Calculated properties

- thorium oxyselenide (ThOSe) [P4/nmm, no. 129], using the r²SCAN-relaxed structure: G0W0 and the Wannier-Mott model, for the lowest exciton, which may be dark or indirect (remark: with the binding by the Wannier–Mott model) calculated optical gap 1.92 eV [observed: band gap 1.65 eV (single crystal, single-crystal optical absorption)]
- K6Br5 [C2/m]: r2SCAN+rVV10 net magnetic moment 0.00 μB per atom
- Hf6 N2 O1 [P-31m, no. 162]: DFT (r2SCAN) lowest plasmon 17.30 eV, width of hyperbolic range 0.00 eV
- NaIrAs [P4/nmm], 193Ir Mössbauer spectrum: DFT (r2SCAN) quadrupole splitting (Ir) 0.78 mm/s, field gradient Vzz (Ir) 5.03 ×10²¹ V/m², field gradient's asymmetry (Ir) 0.00
- Ce1 Cl9 Cu2 K3 [C2/m, no. 12]: r2SCAN+rVV10 band centre from the Fermi level (filled shells, Ce 4f) -0.61 eV
- scandium tellurate (Sc2TeO6) [P42/mnm, no. 136], tellurium vacancy defect: hybrid DFT (HSE06) transition level above valence band (+3/+2) 1.14 eV, transition level below conduction band (+3/+2) 3.21 eV, transition level above valence band (+2/+1) 1.40 eV, transition level below conduction band (+2/+1) 2.95 eV
- Co1 Ni1 Sc2 [P4/mmm, no. 123]: r2SCAN + SOC magnetic anisotropy constant -0.049 MJ/m³, magnetic anisotropy energy -0.019 meV per magnetic atom
- Sr4NiRuO8 [Cmmm]: DFT (r2SCAN) Curie temperature 71 K, mean field temperature 170 K, Curie Weiss temperature 73 K, magnon bandwidth 165 meV
- tetragonal scheelite BVO [I41/a, no. 88], bismuth self-interstitial, growth conditions giving the lowest defect formation energy: r2SCAN with HSE06 band edges formation energy with Fermi level at valence band top (charge +2) -0.35 eV
- Co2 Nb1 Sc2 [Immm, no. 71]: DFT (r2SCAN) (remark: The state that began with all its spins parallel has moments of quite other sizes, and lies 1.9 meV per spin above this order in r2SCAN, which is far less than in the model. So its spins don't follow the model, and none of these values can be relied on) Curie Weiss temperature 40 K
- δ-aluminium hydroxide, 300 K: DFT (r2SCAN) lattice thermal conductivity (a) 16 W/(m K), lattice thermal conductivity (b) 17 W/(m K), lattice thermal conductivity (c) 18 W/(m K) [observed: Al(OH)3 (gibbsite, P21/c): thermal conductivity 2.6 W/(m K) (polycrystal, 298 K)]
- zirconium monobromide (ZrBr) [R-3m, no. 166], electron carriers: r2SCAN + SOC (remark: The undoped crystal's own electrons and holes change the coefficient by 10 μV/K or more up to 10²¹ per cm³ at 300 K, up to 10²¹ at 600 K and up to 10²¹ at 900 K, and the second set's often at heavier doping and lower temperature too. Those values, of which some even have their sign reversed, hang on the gap, and on giving electrons and holes the same relaxation time. r2SCAN usually makes a gap too narrow. HSE06 gives these bands a gap of 0.13 eV) Seebeck coefficient at 300 K (doping 1e+18 per cm³) 9 μV/K, Seebeck coefficient at 300 K (doping 1e+19 per cm³) 3 μV/K